Calculated properties

compound & space group & system & experiment & theory & remark & magnetization M [μB per atom] \\
\hline
Co$_{3}$Zn & P$\bar{6}$m2, hexagonal & (11$\bar{2}$0) face, 5.0 Å slab & - & DFT (PBEsol) & - & 1.21 \\
Fe3Ni2 & Pmna & - & Fe0.6Ni0.4 (alloy, Fm-3m): saturation moment per atom = 1.8 μB (experimental value quoted from Swartzendruber et al.) & DFT (r2SCAN) & - & 1.95 \\
Fe$_{2}$PtAu & P4/mmm, tetragonal & (110) face, 7.6 Å slab & - & DFT (PBEsol) & - & 1.59 \\
neodymium mononitride & Fm$\bar{3}$m, cubic & (110) face, 5.3 Å slab & - & DFT (PBEsol) & - & 1.50 \\
SrMnSi & - & thin film exposing the (100) face, roughly 10 angstroms thick, using the ordered phase's crystallographic axes & - & DFT (PBEsol) & - & 0.78 \\
CsKMnCl$_{4}$Br$_{2}$ & I$\bar{4}$m2, tetragonal & - & - & WC & - & 0.33 \\
TiCo2Se3 & P21/m & sheet, 1 layer & - & hybrid DFT (HSE06) & - & 0.67 \\
MoSn$_{4}$S$_{10}$ & C2/m, monoclinic & - & - & DFT (LDA) & - & 0.05 \\
FeCo$_{4}$Ni$_{4}$ & I4/mmm, tetragonal & - & - & HISS & - & 1.50 \\
FePd3Ag & C2/m & - & - & DFT (PBEsol) & doubtful: the cells may differ in a second way, such as a distortion that only some of them made, so their differences needn't come from the stated change & 0.73 \\
Ba$_{3}$FeRuO$_{8}$ & R3m, rhombohedral & - & - & DFT (r2SCAN) & - & 0.43 \\
Mn$_{3}$Sb & - & thin film exposing the (111) face, approx. thickness 9 Å, Fe instead of the outermost Mn & - & DFT (PBEsol) & - & 1.61 \\
Rb$_{2}$CuCl$_{2}$Br$_{2}$ & Cmce, orthorhombic & (001) face, 7.1 Å slab & - & DFT (PBEsol) & - & 0.14 \\
VH$_{4}$O$_{2}$I$_{2}$ & C2/m, monoclinic & - & - & DFT (PBEsol) & - & 0.33 \\
Ni5In & Cmmm & - & - & DFT (r2SCAN) & - & 0.42 \\
MnAl$_{3}$ & - & thin film exposing the (100) face, thickness ≈ 9 Å & - & HISS & - & 0.71 \\
RhMn3Te8 & R-3m & sheet, 1 layer & - & rVV10 & - & 0.68 \\
FrRhF$_{6}$ & R$\bar{3}$, rhombohedral & (11$\bar{2}$0) face, 4.0 Å slab & - & DFT (r2SCAN) & - & 0.25 \\
VTeSe4 & C2/m & - & - & HSEsol & - & 0.17 \\
MnNiSn & F$\bar{4}$3m, cubic & (110) face, 4.1 Å slab & - & hybrid DFT (HSE06) & - & 1.47 \\
Co$_{3}$Ni$_{2}$ & R$\bar{3}$m, rhombohedral & - & Co0.6Ni0.4 (alloy, Fm-3m): saturation moment per atom = 1.33 μB & PBEsol+SOC & - & 1.21 \\
U$_{2}$Sb$_{2}$BiAs & P$\bar{4}$m2, tetragonal & - & - & mBEEF & doubtful: the cells may be in different spin or electronic states, so their differences needn't come from the stated change & 0.64 \\
HfZrVS$_{6}$ & R3, rhombohedral & free-standing 2D crystal, 2 ML & - & HSE06+D3(BJ) & - & 0.11 \\
CrRh$_{3}$ & Pm$\bar{3}$m, cubic & (311) face, 6.8 Å slab & - & SCAN+rVV10 & - & 0.57 \\
NbMoHfTiO8 & P2 & - & - & DFT (PBEsol) & - & 0.22 \\
BaNd2CoO5 & Immm & - & - & hybrid DFT (HSE06) & - & 1.00 \\
Mn$_{2}$SbVO$_{6}$ & P2$_{1}$/c, monoclinic & - & - & DFT (PBEsol) & not the ground state & 1.20 \\
Mg$_{2}$MnI$_{6}$ & P$\bar{3}$1m, trigonal & free-standing 2D crystal, 2 ML & - & hybrid DFT (HSE06) & - & 0.56 \\
Na$_{3}$CrSiCO$_{7}$ & P2$_{1}$/m, monoclinic & - & - & AM05 & - & 0.23 \\
GdCu$_{4}$Ga & F$\bar{4}$3m, cubic & - & - & DFT (r2SCAN) & - & 1.17 \\
MnFePtNi$_{3}$ & P4mm, tetragonal & (110) face, 3.7 Å slab & - & hybrid DFT (HSE06) & - & 1.78 \\
UCuBi$_{2}$ & P4/nmm, tetragonal & (100) face, 4.5 Å slab & - & mTASK & not the ground state & 0.75 \\